First-principles data

formula & symmetry & system & method & remark & result & lab value \\
\hline
Zn$_2$PH & P$\bar{6}$m2, #187 & at the lattice parameters of Zn$_2$PF & r2SCAN+D3(BJ) & - & density of states within about 0.2 eV of the Fermi level 0.025 states/eV per atom & - \\
ordered Sc$_{0.8}$Al$_{0.2}$N & I4/mmm, #139 & - & SevenNet-0 (machine-learned potential) & - & volume 10.9 Å³/atom & - \\
orthorhombic perovskite BaTiO$_3$ & - & - & GGA-PBE & - & volume 13.7 Å³/atom & volume 12.85 Å³/atom (diffraction) \\
SrAg$_4$AsSb & R3m, #160 & - & PET-OMAD-S (machine-learned potential) & - & shear modulus (Hill average) 12.58 GPa; Young's modulus (Hill average) 35.33 GPa; elastic constant C11 121.2 GPa; elastic constant C12 60.60 GPa; elastic constant C13 33.28 GPa; elastic constant C33 81.41 GPa & - \\
fluorite-type MgF$_2$ & - & - & GGA-PBE & - & lowest optical phonon at the zone centre (negative if imaginary) 231.4 cm⁻¹; mean electronic relative permittivity 2.136; long-wavelength refractive index (mean over directions) 1.462; birefringence (extraordinary less ordinary index) 0.000 & MgF2 (P42/mnm): refractive index 1.378 (at 1000 nm, Kodak Irtran 1), size of the birefringence 0.012 (single crystal, at 589.3 nm); MgF2 (rutile, P42/mnm): electronic permittivity 1.9 \\
CdCu$_4$S$_5$ & R3m, #160 & - & BLYP & - & density of states within about 0.2 eV of the Fermi level 0.868 states/eV per atom & - \\
W$_2$AlN$_3$ & Immm, #71 & 12 GPa & GGA-PBEsol & - & density of states within about 0.2 eV of the Fermi level 0.248 states/eV per atom & - \\
MgZnO2 & P4/mmm & -1.5% uniaxial strain along [100] & PET-OMat-S (machine-learned potential) & - & energy relative to the unstrained cell 1.711 meV/atom; uniaxial stress, positive in tension -3.713 GPa & - \\
ordered Ga$_{0.2}$Al$_{0.8}$As$_{0.8}$Sb$_{0.2}$ & R3m, #160 & - & rSCAN & doubtful: it includes the strain energy of another functional's geometry & energy of formation -0.53 eV/atom & - \\
AuInSe$_2$ & P3m1, #156 & - & PET-MAD-S 1.6 (machine-learned potential) & - & lowest optical phonon at the zone centre (negative if imaginary) 27.22 cm⁻¹ & - \\
SrCdPF & P4/nmm & - & rVV10 & - & elastic constant C33 70.53 GPa; elastic constant C44 26.18 GPa; Poisson's ratio (Hill average) 0.282; longitudinal speed of sound in a polycrystal 4.266 km/s; transverse speed of sound in a polycrystal 2.351 km/s; elastic Debye temperature 284.7 K & - \\
ordered MoS$_{0.5}$Te$_{1.5}$ & P$\bar{3}$m1, #164 & (0001) plane strained biaxially by -2.25%, remaining dimensions unchanged & rev-vdW-DF2 & - & mean distance to the nearest neighbour 2.618 Å; shortest distance from Mo to its first shell of neighbours 2.438 Å; longest distance from Mo to its first shell of neighbours 2.719 Å & - \\
HfAg$_3$ & Pm$\bar{3}$m, #221 & - & PET-OMat-S (machine-learned potential) & - & lowest optical phonon at the zone centre (negative if imaginary) 66.45 cm⁻¹ & - \\
Cs$_2$TiF$_6$ & P$\bar{3}$m1, #164 & at the lattice parameters of Cs$_2$HfF$_6$ & GGA-PBE & - & theoretical smallest direct gap 5.084 eV & - \\
GeSi4 & Cm & +1% biaxial strain in the (100) plane & PET-OMat-S (machine-learned potential) & - & volume 21.3 Å³/atom & - \\
Ba$_2$AlTaO$_6$ & P4/mmm, #123 & - & DFT-LDA & - & energy of formation -3.38 eV/atom & - \\
L10 MgIn & - & -1% (110) biaxial strain & PW91 & - & density of states within about 0.2 eV of the Fermi level 0.410 states/eV per atom; mean Fermi velocity 12.61 10⁵ m/s & - \\
LiInO2 & P41212 & - & SevenNet-0+D3(BJ) (machine-learned potential) & - & shear modulus (Hill average) 21.72 GPa; Young's modulus (Hill average) 58.83 GPa; elastic constant C11 81.02 GPa; elastic constant C12 61.03 GPa; elastic constant C13 53.34 GPa; elastic constant C33 110.9 GPa & - \\
CoPdFe & P$\bar{3}$m1, #164 & - & MACE-MPA-0 (machine-learned potential) & without LO-TO splitting & top optical phonon 227 cm-1 & - \\
Cd$_6$S$_5$Se & P3m1, #156 & - & PET-MAD-S 1.6 (machine-learned potential) & without LO-TO splitting & top optical phonon 298 cm-1 & - \\
PbI$_2$ & - & freestanding sheet & GGA-PBEsol & - & lowest optical phonon at the zone centre (negative if imaginary) 63.44 cm⁻¹ & - \\
La-123 (Ba$_2$LaCu$_3$O$_7$) & - & - & BLYP & - & density of states within about 0.4 eV of the Fermi level 0.470 states/eV per atom & - \\
ordered GaSb$_{0.25}$As$_{0.75}$ & P$\bar{4}$3m, #215 & - & PBEsol+D3(BJ) & - & bulk modulus 70 GPa & - \\
antifluorite Cu$_2$Te & - & 6 GPa & PET-OMat-S (machine-learned potential) & without LO-TO splitting & top optical phonon 143 cm-1 & - \\
α-NaOH & Cmcm & - & PBE+D3(BJ)-ATM & doubtful & hole mass (harmonic mean over directions) 1.407 m_e & - \\
ordered GaP$_{0.5}$As$_{0.5}$ & R3m, #160 & at the lattice parameters of In$_2$PAs & GGA-PBEsol & without LO-TO splitting & top optical phonon 256 cm-1 & - \\
ordered Cd$_{0.75}$Mg$_{0.25}$Te$_{0.5}$Se$_{0.5}$ & Pm, #6 & - & HSE06@PBE & - & theoretical band gap 1.23 eV & - \\
AgAl & P$\bar{6}$m2, #187 & ε_[0001] = +1.6%, uniaxial & GGA-PBEsol & - & density of states within about 0.2 eV of the Fermi level 0.263 states/eV per atom; mean Fermi velocity 9.788 10⁵ m/s; uniaxial stress, positive in tension 2.110 GPa & - \\
4H-SiC & P63mc & -3.6% biaxial strain in the (0001) plane & GGA-PBEsol & without LO-TO splitting & top optical phonon 947 cm-1 & unstrained SiC (3-layer polytype, F-43m): highest zone-centre phonon 795 cm⁻¹ (Raman) \\
HfTiO4 & P21/m & on the lattice of HfZrO4 & GGA-PBEsol & - & mean electron mass 1.14 m_e & - \\
Co$_6$GeSi$_5$ & Pmm2, #25 & ε_[001] = -2.25%, uniaxial & LAK & - & theoretical band gap 0.00 eV & - \\
Ga6P5As & Pmm2 & - & GGA-PBE & - & theoretical band gap 1.25 eV & - \\